Compound, Space group, Case, Theory, Remark, Result, experimental value
Cr4AlGeC2, P-6m2, "(11-20) surface, 4.3 Å film", r²SCAN, doubtful, largest spin moment on one atom 2.707 μB, -
calcium zinc ruthenium oxide (CaZn3RuO6), R-3c, -, r²SCAN, -, largest spin moment on one atom 1.593 μB, -
CuB2C8N8, C2/m, "2D slab, 1 layer", HSEsol, -, largest spin moment on one atom 0.801 μB, -
BaZrSiO5, C2/c, "neutral H(i) defect, 32-atom cell", r²SCAN, "doubtful: differences from other cells or methods may come from unequal k-meshes, smearings or other settings", largest spin moment on one atom 0.544 μB, -
Na3CrH6, R-3, -, r²SCAN+rVV10, -, largest spin moment on one atom 2.283 μB, -
niobium tungsten chromium nitride (NbWCrN3), Cm, -, HSE12s, -, largest spin moment on one atom 3.078 μB, -
Pb2FeNbO6, I4/mmm, -, HSE12s, not the ground state, largest spin moment on one atom 4.295 μB, "PbFe0.5Nb0.5O3 (alloy, rhombohedral perovskite, R3): ordered moment 0.8 μB (polycrystal, for Fe, 77 K, neutron diffraction)"
Cd4FeOSe4, I-4, -, SCAN+rVV10, -, largest spin moment on one atom 3.437 μB, -
W-Rh-Co compound WRh2Co, Ama2, "(010) facet, 9.2 Å film", BEEF-vdW, doubtful, largest spin moment on one atom 0.769 μB, -
nickel bismuth platinum oxide (NiBi2PtO6), R3, -, GGA-PBEsol, -, largest spin moment on one atom 1.433 μB, -
beta-BiFeO3(100) slab, -, 8.3 Å film, HSE, not the ground state; doubtful: the result may have an error that comes from the set-up or the analysis, largest spin moment on one atom 4.170 μB, -
cesium sodium lithium arsenide (Cs2Na3LiAs2), Pm, "Pb(Na) defect (next to 3 As, 1 Li and 2 Na), 1 in 12", TASK, -, largest spin moment on one atom 0.183 μB, -
NpNi2Si2, I4/mmm, "neutral C interstitial, 40-atom cell", HSE, doubtful: the result may have an error that comes from the set-up or the analysis, largest spin moment on one atom 3.355 μB, -
nickel platinum fluoride (Ni2PtF8), C2/m, "(100) facet, 9.2 Å film", HISS, not the ground state, largest spin moment on one atom 1.814 μB, -
XA-type Fe2CoSi, -, "Rh(Co) defect, 1 in 8", HSE, -, largest spin moment on one atom 3.109 μB, -
La3NdTe4Cl4, I4mm, -, HSE, -, largest spin moment on one atom 2.851 μB, -
wolframite-type NiMoO4, P2/c, -, LAK, not the ground state, largest spin moment on one atom 1.669 μB, "NiMoO4 (C2/m): ordered moment 1.45 μB (for Ni, 1.5 K, neutron powder diffraction)"
lanthanum zinc chromium oxide (La2ZnCrO6), R-3, -, r²SCAN+rVV10, -, largest spin moment on one atom 1.829 μB, -
calcium vanadium oxide (CaV3O8), C2/m, "(110) facet, 14.0 Å film", vdW-DF2, -, largest spin moment on one atom 0.835 μB, -
vanadium chromium gallium selenide (V2Cr2GaSe8), Imm2, "(110) facet, 15.1 Å film", r²SCAN+rVV10, -, largest spin moment on one atom 2.995 μB, -
magnesium vanadium oxide (MgVO3), Cmcm, "(010) facet, 5.1 Å film", LDA, -, largest spin moment on one atom 1.101 μB, -
strontium silver chromium selenide (SrAgCrSe3), P21/m, -, r²SCAN, -, largest spin moment on one atom 3.108 μB, -
FeTi2O5, Cmcm, -, PBEsol+SOC, -, "largest spin moment on one atom 3.583 μB; largest orbital moment on one atom, in size 0.093 μB", -
lenaite (AgFeS2), -, -, r²SCAN, -, largest spin moment on one atom 3.475 μB, -
sodium chromium oxide (Na3CrO4), -, "(100) slab, about 10 Å thick (on the ordered crystal's own axes), with Se for the outermost O", MS-B86bl, -, largest spin moment on one atom 1.133 μB, -
Ce2GeBr2, P-3m1, -, HSE12, -, largest spin moment on one atom 0.980 μB, -
rubidium chromium chloride (RbCrCl3), C2/c, "(110) facet, 12.0 Å film", EV93, not the ground state, largest spin moment on one atom 3.693 μB, -
molybdenum iodide (MoI3), Pmmn, -, r²SCAN+rVV10, -, largest spin moment on one atom 2.192 μB, -
RbFeS2O8, P-3, -, r²SCAN+rVV10, not the ground state, largest spin moment on one atom 4.117 μB, -
RbAmCO5, P63/mmc, -, PBEsol+SOC, -, "largest spin moment on one atom 3.994 μB; largest orbital moment on one atom, in size 1.266 μB", -
Ca4IrO6, R-3c, -, LDA, -, largest spin moment on one atom 0.426 μB, "ordered moment 0.42 μB (for Ir, 4 K, neutron powder diffraction)"
TmSeO3Cl(010) slab, Pnma, 6.9 Å film, r²SCAN, -, largest spin moment on one atom 1.881 μB, -